Computed values

Q: What does PET-OMat-S (machine-learned potential) give for tetragonal NbFe₂Pt (#123)?
A: The elastic modulus C44 is 118.4 GPa, the frequency of the highest optical mode at Γ in the computed cell is 231.6 cm-1, the νH is 0.195, the isotropic aggregate VP is 4.102 km s⁻¹, the transverse acoustic velocity vT in polycrystalline form is 2.525 km s⁻¹ and the Debye temperature derived from elastic moduli is 344.5 K.

Task: estimate the PET-OMat-S (machine-learned potential) result for tetragonal SnGeSi₂C₂ (#119) (superlattice, 1/1 stacking).
Answer: formation enthalpy 0.41 eV atom⁻¹

Q: What does mBEEF give for tetragonal Cr₄BC (#125) (superlattice, 1/1 stacking)?
A: The electronic density of states near the Fermi level (within about 0.4 eV) is 0.775 states/eV per atom.

Q: What does SevenNet-0 (machine-learned potential) give for rhombohedral Hf₂Zr₂CuZnGa₂ (#166) (superlattice, 2/2 stacking)?
A: The formation enthalpy is -0.37 eV atom⁻¹.

Q: What does GGA-PBEsol give for tetragonal TiW₂Mn (#129)?
A: The formation enthalpy is -0.13 eV atom⁻¹.

In the lab, AgGaS2 (I-42d) shows a volume of 21.15 Å³/atom (diffraction).
Q: What does HSE give for trigonal silver thiogallate (AgGaS₂) (#156)?
A: The V/N is 19.0 A^3/atom.

Q: What does r²SCAN give for hexagonal SrAgAu₄ (#187)?
A: The formation enthalpy is -0.45 eV atom⁻¹.

Q: What does r²SCAN give for MgCoPtSi2 (C2/m) (1 + 1 superlattice)?
A: The formation enthalpy is -0.43 eV atom⁻¹.